## Ti4TaAl5 (P4/mmm)
HSE06 results
density of states within about 0.2 eV of the Fermi level: 0.449 states/eV per atom

## silica (Ia-3d), +1.5% biaxial strain in the (111) plane, other dimensions held
r²SCAN results
lowest optical phonon at the zone centre (negative if imaginary): 51.84 cm⁻¹

## Bi4P3Se (Pm)
HSE06 results
remark: doubtful: it relaxed to a cell whose proportions differ from the given one's by over 8%
bulk modulus: 44 GPa

## CrCo8 (I4/mmm)
MEAM (force field) results
elastic constant C44: 91.13 GPa
Poisson's ratio (Hill average): 0.325
longitudinal speed of sound in a polycrystal: 5.851 km/s
transverse speed of sound in a polycrystal: 2.981 km/s
elastic Debye temperature: 446.2 K

## PdNi2Co2In (P3m1)
PBEsol results
reflectance at 589 nm: 63.00 %
refractive index at 589 nm: 2.386
extinction coefficient at 589 nm: 3.786
refractive index at 193 nm: 1.405
extinction coefficient at 193 nm: 1.784

## ZrSe3 (P21/m), -0.8% uniaxial strain along [001]
HSE06+D3 results
lattice constant a: 5.402 Å
lattice constant b: 3.749 Å
lattice constant c: 9.565 Å
density: 5.668 g/cm³
mean distance to the nearest neighbour: 2.528 Å
shortest distance from Zr to its first shell of neighbours: 2.723 Å
experimental value: ZrSe3 (P21/m): a = 5.411, b = 3.749, c = 9.44 Å (on the paper's own axes)

## Tl2PbGe2Te4 (C2/m)
r²SCAN results
volume: 32.5 Å³/atom

## PdAuP2 (P-3m1), at 2 GPa
HSE06 results
volume: 16.6 Å³/atom